Computed values

We ran r2SCAN+rVV10 on rhombohedral K2Mg2H3F3 (R-3m) and found that its volume is 13 Å³/atom.
When trigonal Li2MnN2 (P-3m1) is calculated with r2SCAN, the volume is 8 Å³/atom.
When CdZn(CO3)2 (P-1) is calculated with r2SCAN, the volume is 10 Å³/atom.
When orthorhombic BaCaSn (Pnma) is calculated with r2SCAN, the volume is 38 Å³/atom.
Experiment gives Sc3RhC4 (C2/m) a volume of 11.55 Å³/atom (diffraction). When orthorhombic Sc3RhC4 (Immm) is calculated with r2SCAN, the volume is 12 Å³/atom.
When triclinic Th2AsO5F (P-1) is calculated with r2SCAN+rVV10, the volume is 16 Å³/atom.
We ran r2SCAN on tetragonal ordered Na0.5Li2.5Sn (P4/mmm) and found that its volume is 19 Å³/atom.
When L10 AgAu (P4/mmm) is calculated with r2SCAN, the volume is 17 Å³/atom.